DFT results

Measurements on Li3VO4 (Pmn21) find a volume of 10.65 Å³/atom (diffraction). DFT (r2SCAN) predicts that Li3VO4 [Pmn21] has a cell volume per atom of 10.5 Å3/atom.